Simulation summary

[BLYP] strontium tin selenide SrSn₂Se₄ [Fdd2, No. 43] (remark: it relaxed far from the starting structure): heat of formation = -0.8 eV atom⁻¹
[HSE06+D3] fluorite-type CoSi₂: heat of formation = -0.4 eV atom⁻¹; vs experiment: formation enthalpy -24.6 kcal/mol (298 K)
[BEEF-vdW] La-Pt compound LaPt [Cmcm, No. 63]: heat of formation = -1.2 eV atom⁻¹; vs experiment: formation enthalpy -199 kJ/mol (298 K, high temperature calorimetry)
[vdW-DF2] monoclinic CuF₂ [P2₁/c, No. 14]: heat of formation = -1.8 eV atom⁻¹; vs experiment: formation enthalpy -542.7 kJ/mol (298 K)
[revPBE+D3] zircon-type ScPO₄: heat of formation = -2.9 eV atom⁻¹
[BEEF-vdW] haydeeite (Cu₃MgO₆H₆Cl₂): heat of formation = -1.0 eV atom⁻¹
[r2SCAN] Ni-Ti-In compound Ni₂TiIn [Fm3̄m, No. 225]: heat of formation = -0.4 eV atom⁻¹; vs experiment: formation enthalpy -114 kJ/mol (298 K, direct reaction calorimetry)
[vdW-DF-cx] cesium palladium selenide Cs₂PdSe₈ [I4₁/acd, No. 142]: heat of formation = -0.5 eV atom⁻¹
[HSEsol] stephanite (Ag₅SbS₄): heat of formation = -0.2 eV atom⁻¹
[r²SCAN+rVV10] spinel V₂FeO₄: heat of formation = -2.3 eV atom⁻¹
[rVV10] rhodium silicide Rh₂Si [Pnma, No. 62]: heat of formation = -0.6 eV atom⁻¹
[PBE] B2 AuTm: heat of formation = -0.9 eV atom⁻¹
[LDA] Li(H2SeO3)(HSeO3) [Pc]: heat of formation = -1.3 eV atom⁻¹; vs experiment: formation enthalpy -1371.7 kJ/mol (single crystal, 298.15 K, solution calorimetry)
[PBE0] aluminum nitride AlN: heat of formation = -1.5 eV atom⁻¹; vs experiment: formation enthalpy -76.1 kcal/mol (298 K, dissociation pressure)
[rev-vdW-DF2] Gd5Si3 [P63/mcm]: heat of formation = -0.7 eV atom⁻¹
[r²SCANh] CdCl2-type NiI₂: heat of formation = -0.5 eV atom⁻¹; vs experiment: formation enthalpy -86 kJ/mol (298 K)